PBE+D3 run on SiGe5Sb8 [Pm] finished: calculated band gap E_g = 0.00 eV
PBE run on TaSi₅C₆ [Pm, No. 6] finished: density of states N(E) averaged over approximately E_F ± 0.4 eV = 0.207 states/eV per atom
PBEsol run on Zn₃Mg₂S₅ [R3m, No. 160] finished: volume = 20.5 Å3/atom
PBE run on CuBiSeO [P4/nmm, No. 129] finished: unit-cell parameter a = 3.949 Å, c-axis lattice parameter = 9.081 Å, mass density = 8.617 g/cm3, average nearest-neighbor distance = 2.437 Å, shortest Se nearest-neighbour distance = 2.525 Å, longest Se–neighbour distance in the first coordination sphere = 2.525 Å [experiment: a = 3.929, c = 8.929 Å (powder XRD), density 8.9 g/cm³ (298 K, theoretical density from cell)]
PBE run on Cu₅S₄Se [R3m, No. 160] finished: formation energy = -0.16 eV per atom
LDA run on wurtzite AlSb finished: total energy per atom referenced to the zinc-blende (B3) structure = 3.38 meV per atom
MACE-MPA-0 (machine-learned potential) run on NiCoFe₂B₄ [Pm, No. 6] finished: lowest optical phonon frequency at Γ (imaginary shown as negative) = 124.0 cm-1
PET-OMat-S (machine-learned potential) run on InSc₇N₈ [P2/m, No. 10], under 6 GPa pressure finished: volume = 11.4 Å3/atom